How well do first-principles methods describe Mg5Hg3 (P63/mcm)?

Melting point
- calculated, PET-MAD corrected by r2SCAN, by thermodynamic integration: 788 K
- lab: 562 °C, or 835 K

Lattice constant a
- calculated, DFT-PBE: 8.356 Å
- calculated, DFT (r2SCAN): 8.261 Å
- lab: 8.26 Å (D8_8 type)

Lattice constant c
- calculated, DFT-PBE: 5.848 Å
- calculated, DFT (r2SCAN): 5.805 Å
- lab: 5.93 Å (D8_8 type)

Volume
- calculated, DFT-PBE: 22.19 Å³/atom
- calculated, DFT (r2SCAN): 21.56 Å³/atom
- calculated, PET-MAD-S 1.6 (machine-learned potential): 21.44 Å³/atom
- calculated, r2SCAN+rVV10: 21.13 Å³/atom
- lab: 21.90 Å³/atom (diffraction)

Formation energy
- calculated, r2SCAN+rVV10: -0.234 eV/atom
- calculated, DFT (r2SCAN): -0.228 eV/atom
- calculated, DFT-PBE: -0.219 eV/atom
- lab: -217 kJ/mol for Mg5Hg3, or -0.281 eV/atom (formation enthalpy, 298 K, Knudsen effusion mass spectrometry)

Band gap
- calculated, DFT (r2SCAN): 0.00 eV
- calculated, r2SCAN+rVV10: 0.00 eV
- calculated, revTPSS: 0.00 eV
- calculated, DFT-PBE: 0.00 eV
- lab: 0 eV (hP16 (Mn5Si3 type), a metal, no gap)